{"compound": "CuMn2F6", "space_group": "C2/m", "method": "r²SCAN+U", "net magnetization [μB per atom]": 1.00}
{"compound": "TaAs", "space_group": "P-6m2", "method": "DFT-PBEsol", "mass per unit volume [g/cm3]": 12.50, "ΔE vs. competing phases [meV per atom]": -58, "DOS at EF [per eV per atom]": 0.14}
{"compound": "Zn3InAlN4", "space_group": "Pna21", "method": "DFT (r2SCAN)", "mass per unit volume [g/cm3]": 5.99, "ΔE vs. competing phases [meV per atom]": 33, "E_coh [eV per atom]": 3.65}
{"compound": "AlZrMoS5", "space_group": "R-3m", "method": "r²SCAN+rVV10", "remark": "the magnetic order is undecided", "maximum atomic magnetic moment μ_max [μB]": 0.10, "μ_0M_s [T]": 0.01, "abs(P(EF)) [%]": 67}
{"compound": "RuRe2O6", "space_group": "Pbcn", "method": "DFT (r2SCAN)", "formation energy from the elements [eV per atom]": -1.49}
{"compound": "α-PbO2-type MgF2", "method": "hybrid DFT (HSE06)", "calculated smallest direct band-gap energy Eg,dir [eV]": 9.66, "experiment": "MgF2 (P42/mnm): band gap 12.4 eV (reflectance)"}
{"compound": "Ba2Mn2Fe7AlO16", "space_group": "P2", "method": "r²SCAN+U", "volume [Å³ per atom]": 12.9}
{"compound": "Mg4(BH4)(BO3)2F", "space_group": "C2/c", "method": "hybrid DFT (HSE06)", "calculated smallest direct band-gap energy Eg,dir [eV]": 6.88}
{"compound": "CoZn2Si", "space_group": "P1", "method": "DFT (r2SCAN)", "remark": "the magnetic order is undecided", "maximum atomic magnetic moment μ_max [μB]": 0.60, "μ_0M_s [T]": 0.02, "abs(P(EF)) [%]": 5, "FM stabilisation energy against the most favourable competing order [meV per magnetic atom]": 0.0}
{"compound": "GaV4O10", "space_group": "C2/m", "method": "DFT (r2SCAN)", "modulus of rigidity (G) [GPa]": 22, "Young's modulus (Y) [GPa]": 60}
{"compound": "Pt2Se", "space_group": "P4/nmm", "method": "r²SCAN+rVV10", "mass per unit volume [g/cm3]": 14.67, "ΔE vs. competing phases [meV per atom]": 277, "E_coh [eV per atom]": 4.98, "DOS at EF [per eV per atom]": 1.06}
{"compound": "Hf2GaSb3", "space_group": "P-4m2", "method": "DFT (r2SCAN)", "net magnetization [μB per atom]": 0.00}
{"compound": "FeCoPd3Ge3", "space_group": "P-31m", "method": "DFT (r2SCAN)", "formation energy from the elements [eV per atom]": -0.26}
{"compound": "CrNiC", "space_group": "Pc", "method": "DFT (r2SCAN)", "remark": "the magnetic order is undecided", "maximum atomic magnetic moment μ_max [μB]": 1.70, "μ_0M_s [T]": 0.00, "abs(P(EF)) [%]": 0.00, "FM stabilisation energy against the most favourable competing order [meV per magnetic atom]": -24}
{"compound": "Y3O3TeCl", "space_group": "R3m", "method": "diffusion Monte Carlo on cohesion (with LDA's fixed nodes, against r²SCAN+rVV10)", "DMC correction to E_coh [eV per atom]": -0.02}
{"compound": "MnFeO3(0001) slab", "space_group": "R3", "method": "DFT (r2SCAN)", "surface energy γ [J/m^2]": 0.96}